Compound & Space group & System & Functional & Remark & Result & observed \\
\hline
In3PAs2 & P3m1 & - & HSEsol & - & calculated minimum direct band gap 0.599 eV & In3PAs2 (alloy, F-43m): band gap 0.7 eV (0 K, transmission edge and photoluminescence) \\
Hf3Se5Te & - & two-dimensional structure, uniaxial strain ε_xx = -1.6%, x ∥ shortest lattice vector & GGA-PBE & - & electron affinity (EA) 4.88 eV & - \\
Au6SbAsO8 & P23 & on the lattice of Ag6SbAsO8 & r²SCAN & - & average nearest-neighbour interatomic distance 2.046 Å; Au-site bond length averaged over the 4 nearest neighbours 2.347 Å & - \\
Cd3HgZn2Se6 & Cm, monoclinic & - & PET-OMAD-S (machine-learned potential) & - & lowest q = 0 optical phonon frequency ν_opt (minus sign if imaginary) 22.19 cm^-1 & - \\
Pt2S2SeTe & Cm, monoclinic & [010] axis strained uniaxially by -1% & PBE+D3(BJ) & - & DOS near E_F (about ±0.4 eV) 0.250 states/eV per atom; strain energy E_s 0.813 meV/atom; uniaxial stress (tension positive) -1.316 GPa & - \\
WMo3Se8 & P-6m2, hexagonal & +3% [0001]/[11-20] shear strain & PBE+D3(BJ) & - & average nearest-neighbour interatomic distance 2.526 Å; minimum first-shell distance around Mo 2.524 Å; maximum first-shell bond length around molybdenum 2.528 Å & - \\
rammelsbergite (NiAs2) & Pnnm & +1.2% uniaxial strain along [010] & PET-OMat-S (machine-learned potential) & without LO-TO splitting & highest Γ-point phonon frequency 280 cm^-1 & - \\
Ti2Cl3Br3 & - & two-dimensional structure, biaxial in-plane strain ε = +0.5% & PET-OMat-S (machine-learned potential) & - & strain energy E_s 0.154 meV/atom; avg. in-plane σ_2D (tension > 0) 0.114 N/m & - \\
WMoN2 & P63/mmc, hexagonal & (0001) in-plane biaxial strain of +1.5% & vdW-DF-cx & - & DOS near E_F (about ±0.2 eV) 0.368 states/eV per atom & - \\
LiNbO3-type TiFeO3 & - & - & PET-OMat-S (machine-learned potential) & not the ground state & mean atomic volume 10.9 Å³/atom & TiFeO3 (R-3): volume 10.53 Å³/atom (diffraction) \\
RbNiGaF6 & Imma, orthorhombic & - & PBE+U & - & formation energy from the elements -2.82 eV per atom & - \\
Na2Li2OSe & R3m, rhombohedral & under 12 GPa & HSE06@PBE & - & calculated minimum direct band gap 3.278 eV & - \\
GeSi7C7Sn & P3m1, trigonal & [0001] axis strained uniaxially by +1% & GGA-PBEsol & - & average strain perpendicular to the loading direction -0.136 % & - \\
fluorite-type Al2Cu & - & (111) in-plane biaxial strain of -0.5% & PET-MAD-S 1.6 (machine-learned potential) & - & strain energy E_s 0.582 meV/atom; mean in-plane stress σ_∥ (positive = tensile) -1.167 GPa & - \\
Fe3PtNi8 & Pmmm, orthorhombic & - & EAM (force field) & without LO-TO splitting & highest Γ-point phonon frequency 307 cm^-1 & - \\
CdS & P63mc, hexagonal & +1.2% [11-20]/[1-100] shear strain & DFT-LDA & - & conduction-band effective mass 0.08 mₑ & unstrained CdS (phase not stated): electron mass 0.2 m_e (isotropic) \\